DFT results

| compound | symmetry | case | theory | remark | result | experiment |
|---|---|---|---|---|---|---|
| CsCl-type AlPd | - | uniaxial strain ∥ [110]: +1.6% | PBEsol | - | average DOS within approximately ±0.2 eV of the Fermi level 0.317 states/eV per atom; strain energy 1.453 meV atom⁻¹; tension-positive uniaxial stress 2.408 GPa | - |
| lanthanum stannate pyrochlore | - | -4.5% equibiaxial strain in (001) | PBEsol | - | volumetric mass density 7.161 g/cc; average nearest-neighbor distance 2.112 Å; minimum distance from La to its nearest neighbors 2.281 Å; longest center-to-vertex distance in the La coordination polyhedron 2.600 Å; perpendicular strain ε⊥ along the (001) normal 4.162 % | - |
| magnesium zinc scandium oxide (MgZnSc₄O₈) | F-43m | - | PBE | - | harmonic mean of the directional hole effective masses 1.106 m_e | - |
| LuScO₃ (lutetium scandium oxide) | R3m | uniaxial strain ∥ [0001]: +1.5% | PET-OMat-S (machine-learned potential) | - | volume 13.3 Å³/atom | - |
| HfNbP2 | P-3m1 | P-3m1 order with 25% unlike pairs | PBEsol | - | volumetric mass density 8.290 g/cc; average nearest-neighbor distance 2.517 Å; unit-cell parameter a 3.587 Å; unit cell dimension c 23.97 Å | - |
| rutile SnO2 | P42/mnm | - | HSE06 | - | calculated bandgap 2.27 eV | band gap = 3.5 eV (approximate) |
| In₆P₄SbAs | Cm | - | r²SCAN | without LO-TO splitting | highest phonon wavenumber at q = 0 (without LO–TO splitting) 327 cm-1 | - |
| Pb2ZrRuO6 | C2/m | - | PBEsol | - | net spin moment 0.20 Bohr magnetons per atom | - |
| Cu₂Te (dicopper telluride) | Imm2 | - | PBE | doubtful | unit cell dimension c 4.429 Å | - |
| Sr₂CuO₂I₂ | - | 2D sheet, strained +1% along both in-plane axes | PBEsol | - | work function Φ 6.31 eV | - |
| Ga₅P₂As₂Sb | Cm | - | PET-OMAD-S+D3(BJ) (machine-learned potential) | - | volume 21.9 Å³/atom | - |
| platinum silicide (Pt₇Si₄) | Imm2 | +0.5% equibiaxial strain in (100) | WC | - | average DOS within approximately ±0.4 eV of the Fermi level 0.322 states/eV per atom | - |
| In₂Ca₂AsSb | P4mm | cell parameters taken from Hg₂Ca₂AsSb | r²SCAN | - | average DOS within approximately ±0.2 eV of the Fermi level 0.544 states/eV per atom | - |
| sodium yttrium zirconium oxide (NaYZr₂O₆) | Pmm2 | - | PBEsol | - | volumetric mass density 4.438 g/cc; average nearest-neighbor distance 2.059 Å; unit-cell parameter a 3.698 Å; lattice constant b 7.975 Å; unit cell dimension c 4.953 Å; mean Y-site bond distance (CN = 8) 2.417 Å | - |
| InGa₃Se₂S₂ | P3m1 | uniaxial strain ∥ [11-20]: -1% | PBE+D3(BJ) | - | volume 24.1 Å³/atom | - |
| WO₃ (tungstic oxide) | P4/nmm | +2.25% uniaxial deformation along [001], cell otherwise fixed | PW91 | - | calculated smallest valence-to-conduction band gap at the same k-point 0.438 eV | unstrained WO3 (P21/c): smallest direct gap = 3.5 eV (direct optical gap, photoelectrochemical) |
| intermetallic AgCuAl₂ | P2/m | - | PBE | - | bulk elastic modulus 98 GPa | - |
| cadmium tin sulfide (CdSn₅S₆) | Pm | +0.75% equibiaxial strain in (010) | r²SCAN | - | me* 0.35 m_e | - |
| RuIr | Pm-3m | - | MACE-MPA-0 (machine-learned potential) | - | ΔE relative to P4/mmm 603.2 meV atom⁻¹ | - |
| intermetallic Ru₂FeNi | C2/m | +2.4% equibiaxial strain in (001) | PBEsol | - | average DOS within approximately ±0.2 eV of the Fermi level 1.225 states/eV per atom; mean Fermi velocity ⟨vF⟩ 3.376 10⁵ m/s; spin polarization P close to the Fermi level -9.07 %; largest local magnetic moment (spin contribution) 2.191 Bohr magnetons; strain energy 16.68 meV atom⁻¹; half-trace of the in-plane stress tensor (compression negative) 8.932 GPa | - |
| Mo3ReS5Se3 | Pm | +1% uniaxial strain along [010] | GFN1-xTB (tight binding) | doubtful: it relaxed to a cell whose proportions differ from the given one's by over 8% | volume 18.6 Å³/atom | - |
| PbCr2GeO6 | P4mm | - | LDA | - | net spin moment 0.40 Bohr magnetons per atom | - |
| wolframite-type nickel tungsten oxide | - | - | PBEsol | - | largest local magnetic moment (spin contribution) 1.531 Bohr magnetons | ordered moment = 2.25 μB (single crystal, for Ni, single-crystal neutron diffraction) |
| titanium tin sulfide (TiSnS₄) | P3m1 | +1% equibiaxial strain in (0001) | PBE+D3(BJ) | - | strain energy 1.867 meV atom⁻¹; half-trace of the in-plane stress tensor (compression negative) 1.552 GPa | - |